Calculated properties

MS-PBEl run on cubic InCu4Ca in F-43m, No. 216 finished: density of electronic states g(E) within roughly 0.2 eV on either side of the Fermi level = 0.474 states/eV per atom
DFT-r2SCAN run on monoclinic ZnAuPd in Cm, No. 8, ε_biax = -1.5% in the (001) plane finished: density of electronic states g(E) within roughly 0.2 eV on either side of the Fermi level = 0.224 states/eV per atom, energy difference ΔE with respect to the unstrained lattice = 4.527 meV/atom, half-trace of the in-plane stress tensor (compression negative) = -3.157 GPa
DFT-PBEsol run on D03 Fe3Ga in Fm-3m, +4.5% shear strain between [001] and [110] finished: density of electronic states g(E) within roughly 0.2 eV on either side of the Fermi level = 0.830 states/eV per atom, average Fermi velocity = 2.488 10⁵ m/s, spin polarization near E_F = -38.96 %, maximum atom-resolved spin moment = 2.407 Bohr magnetons, energy difference ΔE with respect to the unstrained lattice = 11.02 meV/atom, shear stress τ = 6.918 GPa [experiment: unstrained Fe3Ga (Fm-3m): ordered moment = 1.5 μB (for Fe, 298 K, site A)]
DFT-PBEsol run on BaSr2La in P4/mmm finished: density of electronic states g(E) within roughly 0.2 eV on either side of the Fermi level = 1.512 states/eV per atom, average Fermi velocity = 1.930 10⁵ m/s, Voigt–Reuss–Hill shear modulus = 5.80 GPa, Hill-averaged Young's modulus = 15.33 GPa, elastic stiffness c11 = 23.30 GPa, elastic stiffness c12 = 7.74 GPa
MS2 run on TiAuIn2 in P4/mmm, -3.6% uniaxial strain along [001], other dimensions held finished: density of electronic states g(E) within roughly 0.2 eV on either side of the Fermi level = 0.505 states/eV per atom, average Fermi velocity = 4.609 10⁵ m/s, energy difference ΔE with respect to the unstrained lattice = 15.21 meV/atom, uniaxial stress (+ tensile, − compressive) = -6.795 GPa
r²SCAN+SOC run on Ga4N3As in P3m1, +3% uniaxial strain along [1-100], other dimensions held finished: density of electronic states g(E) within roughly 0.2 eV on either side of the Fermi level = 0.073 states/eV per atom, energy difference ΔE with respect to the unstrained lattice = 8.428 meV/atom, uniaxial stress (+ tensile, − compressive) = 6.562 GPa
DFT-HSE06 run on Ta2WMo in Fm-3m finished: density of electronic states g(E) within roughly 0.2 eV on either side of the Fermi level = 0.660 states/eV per atom, average Fermi velocity = 7.246 10⁵ m/s
LDA (VWN) run on δ1-MoN finished: density of electronic states g(E) within roughly 0.2 eV on either side of the Fermi level = 0.547 states/eV per atom, average Fermi velocity = 6.259 10⁵ m/s
TPSS run on cubic GaCa3O in Pm-3m, No. 221 finished: density of electronic states g(E) within roughly 0.2 eV on either side of the Fermi level = 0.707 states/eV per atom
HSE12 run on Fe3PdP in Pm-3m finished: density of electronic states g(E) within roughly 0.2 eV on either side of the Fermi level = 0.205 states/eV per atom, spin polarization near E_F = -51.96 %, elastic stiffness c11 = 242.3 GPa, elastic stiffness c12 = 48.44 GPa, elastic stiffness c44 = -54.35 GPa, maximum atom-resolved spin moment = 3.179 Bohr magnetons
DFT-r2SCAN run on monoclinic Sn2Pd2Ba in C2/m, No. 12, uniaxially strained by +0.8% along [100] finished: density of electronic states g(E) within roughly 0.2 eV on either side of the Fermi level = 0.520 states/eV per atom, energy difference ΔE with respect to the unstrained lattice = 0.172 meV/atom, uniaxial stress (+ tensile, − compressive) = 0.347 GPa
DFT-r2SCAN run on orthorhombic PdPtZr2 in Amm2, No. 38 finished: density of electronic states g(E) within roughly 0.2 eV on either side of the Fermi level = 0.454 states/eV per atom, average Fermi velocity = 4.085 10⁵ m/s, directionally averaged bare plasma frequency = 3.636 eV, ⟨ρλ⟩ (orientational average) = 18.76 10⁻¹⁶ Ω m²
DFT-PBEsol run on rhombohedral ScLaAsTe in R3m, No. 160 finished: density of electronic states g(E) within roughly 0.2 eV on either side of the Fermi level = 0.675 states/eV per atom, average Fermi velocity = 2.947 10⁵ m/s, Voigt–Reuss–Hill shear modulus = 41.26 GPa, Hill-averaged Young's modulus = 103.8 GPa, elastic stiffness c11 = 108.5 GPa, elastic stiffness c12 = 44.44 GPa
r²SCAN+SOC run on tetragonal PtVHf2 in P4/mmm, No. 123 finished: density of electronic states g(E) within roughly 0.2 eV on either side of the Fermi level = 1.002 states/eV per atom, average Fermi velocity = 3.567 10⁵ m/s
DFT-PBEsol run on tetragonal GaSn2Zr in I4/mmm, No. 139 finished: density of electronic states g(E) within roughly 0.2 eV on either side of the Fermi level = 0.684 states/eV per atom, average Fermi velocity = 4.380 10⁵ m/s, elastic stiffness c11 = 90.84 GPa, elastic stiffness c12 = 101.8 GPa, elastic stiffness c13 = 68.35 GPa, elastic stiffness c33 = 124.8 GPa
DFT-r2SCAN run on trigonal In2AgAuPd in P3m1, No. 156 finished: density of electronic states g(E) within roughly 0.2 eV on either side of the Fermi level = 0.374 states/eV per atom
DFT-r2SCAN run on trigonal MoZr2 in P-3m1, No. 164 finished: density of electronic states g(E) within roughly 0.2 eV on either side of the Fermi level = 1.165 states/eV per atom, directionally averaged bare plasma frequency = 4.310 eV, ab-plane unscreened plasma frequency = 4.012 eV, Drude ħω_p (c-axis component) = 4.852 eV, ⟨ρλ⟩ (orientational average) = 10.45 10⁻¹⁶ Ω m², product of resistivity and electron mean free path in the ab plane = 11.52 10⁻¹⁶ Ω m²
optB88-vdW run on rhombohedral Al5N2P2As in R3m, No. 160 finished: density of electronic states g(E) within roughly 0.2 eV on either side of the Fermi level = 0.041 states/eV per atom
r²SCAN+SOC run on trigonal In3Zn2 in P-3m1, No. 164 finished: density of electronic states g(E) within roughly 0.2 eV on either side of the Fermi level = 0.383 states/eV per atom
DFT-PBEsol run on cubic Mg3GeN in Pm-3m, No. 221 finished: density of electronic states g(E) within roughly 0.2 eV on either side of the Fermi level = 0.560 states/eV per atom, Voigt–Reuss–Hill shear modulus = 43.83 GPa, Hill-averaged Young's modulus = 112.1 GPa, elastic stiffness c11 = 117.3 GPa, elastic stiffness c12 = 67.96 GPa, elastic stiffness c44 = 64.40 GPa
BLYP run on orthorhombic ReW2 in Cmmm, No. 65 finished: density of electronic states g(E) within roughly 0.2 eV on either side of the Fermi level = 0.764 states/eV per atom
DFT-PBEsol run on cubic GaCoFeV in F-43m, No. 216, ε_biax = -1.6% in the (001) plane finished: density of electronic states g(E) within roughly 0.2 eV on either side of the Fermi level = 0.817 states/eV per atom, average Fermi velocity = 1.463 10⁵ m/s, spin polarization near E_F = 71.65 %, maximum atom-resolved spin moment = 0.529 Bohr magnetons, energy difference ΔE with respect to the unstrained lattice = 2.248 meV/atom, half-trace of the in-plane stress tensor (compression negative) = -1.941 GPa
DFT-r2SCAN run on orthorhombic Cu2V in Immm, No. 71, keeping the VNi2 lattice finished: density of electronic states g(E) within roughly 0.2 eV on either side of the Fermi level = 0.710 states/eV per atom, average Fermi velocity = 2.894 10⁵ m/s
DFT-r2SCAN run on BaPdCdGa in R3m, on the lattice of BaPdInGa finished: density of electronic states g(E) within roughly 0.2 eV on either side of the Fermi level = 0.562 states/eV per atom, average Fermi velocity = 5.260 10⁵ m/s
DFT-r2SCAN run on tetragonal Cu4Ti3 in I4/mmm, No. 139, uniaxially strained by -1% along [001] finished: density of electronic states g(E) within roughly 0.2 eV on either side of the Fermi level = 0.396 states/eV per atom, spin polarization near E_F = -6.21 %, maximum atom-resolved spin moment = 0.375 Bohr magnetons, energy difference ΔE with respect to the unstrained lattice = 0.584 meV/atom, uniaxial stress (+ tensile, − compressive) = -1.547 GPa [experiment: unstrained Cu4Ti3 (I4/mmm): ordered moment = 0.17 μB (single crystal, for Ti, 5 K, single-crystal neutron diffraction)]
BEEF-vdW run on tetragonal Sc2Y2O in P4/mmm, No. 123 finished: density of electronic states g(E) within roughly 0.2 eV on either side of the Fermi level = 1.140 states/eV per atom, Voigt–Reuss–Hill shear modulus = 42.89 GPa, Hill-averaged Young's modulus = 106.4 GPa, elastic stiffness c11 = 98.44 GPa, elastic stiffness c12 = 33.62 GPa, elastic stiffness c13 = 58.91 GPa
SCAN run on hexagonal Zn6CuZr2 in P6/mmm, No. 191, keeping the Zr2AgZn6 lattice finished: density of electronic states g(E) within roughly 0.2 eV on either side of the Fermi level = 0.579 states/eV per atom
vdW-DF2 run on trigonal Co2ZrLaSi2 in P-3m1, No. 164, ε_biax = -3% in the (0001) plane finished: density of electronic states g(E) within roughly 0.2 eV on either side of the Fermi level = 1.075 states/eV per atom, energy difference ΔE with respect to the unstrained lattice = 18.23 meV/atom, half-trace of the in-plane stress tensor (compression negative) = -4.839 GPa
DFT-HSE06 run on cubic CuRh2Zr in Fm-3m, No. 225 finished: density of electronic states g(E) within roughly 0.2 eV on either side of the Fermi level = 0.479 states/eV per atom, average Fermi velocity = 5.326 10⁵ m/s, Voigt–Reuss–Hill shear modulus = 59.45 GPa, Hill-averaged Young's modulus = 161.5 GPa, elastic stiffness c11 = 230.7 GPa, elastic stiffness c12 = 168.8 GPa
WC run on tetragonal ZnNiPtTi in I-4m2, No. 119, -2.25% strain along [100], no Poisson relaxation (remark: doubtful: the average over energy may be far from the value at the Fermi level itself, and can even change the other way) finished: density of electronic states g(E) within roughly 0.2 eV on either side of the Fermi level = 0.641 states/eV per atom
DFT-PBEsol run on trigonal ordered Ta0.5Nb0.5SiC2 in P3m1, No. 156, -4.5% biaxial strain parallel to (10-10), zero out-of-plane strain (remark: doubtful) finished: density of electronic states g(E) within roughly 0.2 eV on either side of the Fermi level = 0.324 states/eV per atom
r²SCAN+D4 run on cubic In2Mg6N in Fm-3m, No. 225 finished: density of electronic states g(E) within roughly 0.2 eV on either side of the Fermi level = 0.421 states/eV per atom